crystal  space group  functional  remark  formation energy from the elements [eV/atom]  expt.
strontium lead hafnium oxide SrPbHf$_{2}$O$_{6}$  Pmm2  WC  doubtful: it includes the strain energy of another functional's geometry  -3.10  -
KAgH2O2  Pm  SevenNet-0 (machine-learned potential)  -  -0.92  -
rock-salt germanium(II) sulfide  Fm$\bar{3}$m  LDA  -  -0.37  GeS (Pnma): formation enthalpy = -69 kJ/mol (298 K)
Au$_{2}$AlSn intermetallic  P$\bar{6}$m2  LDA  -  -0.28  -
molybdenum tin sulfide MoSnS$_{4}$  P$\bar{6}$m2  optB88-vdW  -  -0.56  -
YFe$_{2}$ intermetallic  Fd$\bar{3}$m  GGA-PBE  doubtful: it includes the strain energy of another functional's geometry  -0.02  -
copper gold telluride CuAuTe  Cmcm  optB88-vdW  -  0.09  -
CoAl2B6  R-3m  GGA-PBEsol  -  -0.04  -
Ge$_{3}$Si$_{2}$C$_{3}$  Amm2  GGA-PBE  -  0.66  -
LiNbO3-type manganese metastannate  -  LDA  not the ground state; doubtful: it includes the strain energy of another functional's geometry  -1.67  -
VSeTe  P$\bar{6}$m2  rev-vdW-DF2  -  -0.48  -
Ga$_{2}$PAs  Cm  PET-OMat-S (machine-learned potential)  -  -0.37  -
scandium pyrosilicate (Sc$_{2}$Si$_{2}$O$_{7}$)  P2$_{1}$/m  MACE-MPA-0+D3(BJ) (machine-learned potential)  -  -3.34  -
CsRbGe$_{2}$I$_{6}$  Pm  PET-MAD-S 1.6 (machine-learned potential)  -  -1.04  -
GaAl$_{2}$SbAs$_{2}$  P3m1  PET-MAD-S 1.6 (machine-learned potential)  -  -0.41  -
tantalum tin telluride TaSnTe$_{4}$  P$\bar{6}$m2  r2SCAN+rVV10  doubtful: it includes the strain energy of another functional's geometry  -0.13  -
BaSrZrSnO6  P42/mmc  r²SCAN  -  -3.04  -
Zr4SiO10  R-3m  SevenNet-l3i5 (machine-learned potential)  -  -2.92  -
MnZnS2  P-3m1  PET-OMat-S (machine-learned potential)  not the ground state  -0.51  -
cubic barium bismuth oxide  Fm$\bar{3}$m  SevenNet-l3i5 (machine-learned potential)  -  -1.81  -
In$_{4}$Ga$_{2}$As$_{3}$Sb$_{3}$  C2  r²SCAN  -  -0.30  -
Li$_{3}$GaAs$_{2}$Mo$_{2}$O$_{14}$  P$\bar{1}$  r²SCAN  -  -2.00  -
GaB$_{4}$P$_{5}$  Cm  PET-OMat-S (machine-learned potential)  -  -0.30  -
W$_{2}$SiGeO$_{8}$  Pm  GGA-PBE  -  -1.92  -
CdBa$_{2}$Ca$_{2}$Pd$_{3}$O$_{8}$  P4/mmm  GGA-PBE  doubtful: it includes the strain energy of another functional's geometry  -1.57  -
lithium rhenium oxide Li$_{4}$ReO$_{4}$  I4/m  GGA-PBEsol  -  -1.79  -
In$_{2}$Ge$_{2}$O$_{5}$  P$\bar{3}$m1  GGA-PBE  doubtful: it includes the strain energy of another functional's geometry  -0.99  -
zirconium rhodium boride ZrRh$_{3}$B$_{2}$  P6/mmm  LDA  doubtful: it includes the strain energy of another functional's geometry  -0.66  -
NbC  P63mc  WC  doubtful: it includes the strain energy of another functional's geometry  -0.09  NbC (Fm-3m): formation enthalpy = -138 kJ/mol (298 K)
lanthanum scandium gallium oxide La$_{2}$ScGaO$_{6}$  P2$_{1}$/c  GGA-PBEsol  -  -3.19  -
CaMgMn intermetallic  Pnma  GGA-PBE  -  0.30  -
CaGa$_{2}$ intermetallic  P6$_{3}$/mmc  MACE-MPA-0 (machine-learned potential)  -  -0.53  formation enthalpy = -116 kJ/mol (give or take 0.05, at 298 K, by liquid-gallium solution calorimetry)